First-principles data

Q: What does PBEsol give for LaBa in P$\bar{6}$m2?
A: The volume is 42.2 Å³ per atom.

Task: estimate the PBEsol result for chalcopyrite BeGeN$_2$ (+1.6% biaxial strain in the (001) plane).
Answer: volume 9.4 Å³ per atom

Q: What does SevenNet-0 (machine-learned potential) give for HgCd$_2$SSe$_2$ in P3m1?
A: The volume is 29.0 Å³ per atom.

Q: What does mBEEF give for SnCu$_5$ in C2?
A: The volume is 13.0 Å³ per atom.

Task: estimate the WC result for Ru$_2$MoHf$_3$ in P4/mmm.
Answer: volume 17.0 Å³ per atom

Q: What does r2SCAN give for orthorhombic InLaO$_3$ in Pnma?
A: The volume is 14.1 Å³ per atom.
Experimentally, InLaO3 (Pnma) has a volume of 13.97 Å³/atom (295 K, diffraction).

Task: estimate the r2SCAN result for IrLa$_2$ in Pnnm.
Answer: volume 33.7 Å³ per atom

Task: estimate the optPBE-vdW result for AuCaAs in P$\bar{6}$m2 (+4.5% uniaxial strain along [1-100]).
Answer: volume 23.8 Å³ per atom

Q: What does PBEsol give for ZnPt$_2$TiLa in I$\bar{4}$m2 (+2.25% biaxial strain in the (100) plane)?
A: The volume is 19.4 Å³ per atom.

Task: estimate the rev-vdW-DF2 result for Mg$_3$Be$_2$Se$_5$ in R3m.
Answer: volume 22.6 Å³ per atom

Task: estimate the MACE-MPA-0 (machine-learned potential) result for Y$_4$MgSe$_7$ in Cm.
Answer: volume 25.4 Å³ per atom

Q: What does MACE-MPA-0 (machine-learned potential) give for L12 Fe3Pt in Pm-3m?
A: The volume is 13.1 Å³ per atom.
Experiment gives it a volume of 14.49 Å³/atom (diffraction).

Task: estimate the r2SCAN+rVV10 result for α-TeO2 in P41212 (-1.2% uniaxial strain along [100]).
Answer: volume 14.6 Å³ per atom
In experiments on unstrained TeO2 (P41212), the volume is 14.66 Å³/atom (diffraction).

Q: What does HSE06+D3(BJ) give for NbTiSe$_4$ in P2/m (-1% biaxial strain in the (001) plane)?
A: The volume is 19.7 Å³ per atom.

Q: What does r2SCAN give for BeCN2 in I-4m2 (-1% uniaxial strain along [001])?
A: The volume is 9.5 Å³ per atom.

Q: What does optPBE-vdW give for Zn$_2$Pt$_2$Ba in I4/mmm?
A: The volume is 21.8 Å³ per atom.